Calculated properties

Calculations on Ge1 Hg1 Li2 S3 Se1 (No. 1) (P1 order with 67% unlike pairs) with r²SCAN yield a volume of 22.4 Å³/atom. Calculations on Au1 La1 Te4 Zn2 (No. 10) (at 2 GPa) with r²SCAN (remark: doubtful: the cell's symmetry or starting geometry may have kept it from a lower structure) yield a lattice constant a of 7.043 Å, a lattice constant b of 4.306 Å, a lattice constant c of 7.393 Å, a density of 7.600 g/cm³, a mean distance to the nearest neighbour of 2.758 Å and a shortest distance from Zn to its first shell of neighbours of 2.625 Å. With PBEsol, we obtain for O1 Se3 Te1 (No. 1) a lattice constant a of 4.059 Å, a lattice constant b of 6.240 Å, a lattice constant c of 9.762 Å, a density of 5.285 g/cm³, a mean distance to the nearest neighbour of 2.246 Å and a shortest distance from O to its first shell of neighbours of 1.991 Å. With BLYP, we obtain for wurtzite InSb (+1.12% shear strain between [11-20] and [0001]) an energy relative to the unstrained cell of 0.222 meV/atom and a shear stress of 0.158 GPa. Calculations on Cl2 O1 Se1 (No. 11) (at 2 GPa) with HSE06+D3(BJ) yield a calculated smallest direct gap of 4.181 eV and a median energy of the optical transitions of 6.979 eV. Calculations on Rb2Al2PbSn (P4mm) (+2.25% shear strain between [110] and [001]) with vdW-DF2 (remark: doubtful) yield a density of states within about 0.2 eV of the Fermi level of 0.203 states/eV per atom. With LDA, we obtain for C1 Cl3 F3 Si1 (No. 12) a mean electron effective mass of 1.22 m_e. With PBEsol, we obtain for Sc2VNiO6 (P21/c) (remark: doubtful) a volume of 9.8 Å³/atom. Calculations on MgSc4Al5 (P4/mmm) (-1.5% biaxial strain in the (001) plane) with r²SCAN yield a volume of 19.0 Å³/atom. With HSE06, we obtain for CaNi2Al (P4/mmm) a density of states within about 0.2 eV of the Fermi level of 0.421 states/eV per atom. With PET-OMAD-S (machine-learned potential), we obtain for Co1 Si1 Zr1 (No. 62) (-1.5% biaxial strain in the (100) plane) an energy relative to the unstrained cell of 6.769 meV/atom and a mean in-plane stress, positive in tension of -4.860 GPa. Calculations on Xe (No. 194) (at 6 GPa) with PBEsol+D3 yield a calculated band gap of 6.12 eV. When Xe (Fm-3m) at ambient pressure is measured, the band gap is 9.33 eV (limit of the j=3/2 exciton series). With HSE06, we obtain for Ge1 O4 Si1 (No. 65) (on the lattice of SnSiO4) a calculated band gap of 3.21 eV. With r²SCAN, we obtain for Au1 F6 Zr1 (No. 225) (remark: doubtful) a volume of 19.3 Å³/atom. Calculations on Ba1 O3 Zr1 (No. 140) (+6.75% shear strain between [110] and [001]) with PET-OMat-S (machine-learned potential) (remark: doubtful) yield an energy relative to the unstrained cell of 18.25 meV/atom and a shear stress of 5.736 GPa. Calculations on Fe1 Mn5 Ni8 Pt2 (No. 2) (-3% biaxial strain in the (001) plane) with LDA (remark: doubtful) yield a net magnetic moment of 0.71 μB/atom. With PBEsol, we obtain for B4 Co2 Mn1 (No. 71) a bulk modulus of 310 GPa. With HSE06+D3(BJ), we obtain for C<sub>6</sub>H<sub>8</sub>As<sub>2</sub>O<sub>4</sub> (No. 14) a density of states within about 0.4 eV of the Fermi level of 0.029 states/eV per atom. Calculations on Co4 Ti3 (No. 139) with BEEF-vdW yield a net magnetic moment of 0.67 μB/atom. Calculations on Mg1 S6 Zn5 (No. 21) (-1% uniaxial strain along [001]) with M05 yield a calculated smallest direct gap of 4.448 eV and a median energy of the optical transitions of 8.616 eV. Calculations on spinel CdCr<sub>2</sub>Se<sub>4</sub> (No. 227) with HSE03 yield a calculated band gap of 1.15 eV. In the lab, it shows an optical gap of 1.32 eV (spinel, absorption edge). With TM, we obtain for C<sub>2</sub>H<sub>4</sub>O<sub>2</sub>SSe (No. 7) (at 3 GPa) a hole mass (harmonic mean over directions) of 1.307 m_e. Calculations on Ni1 Pt1 Ta5 Ti1 (No. 25) with optB86b-vdW (remark: doubtful: it includes the strain energy of another functional's geometry) yield a formation energy of -0.29 eV/atom. With BEEF-vdW, we obtain for Cd5 Hg3 S7 Se1 (No. 156) (remark: doubtful: it includes the strain energy of another functional's geometry) a formation energy of -0.43 eV/atom.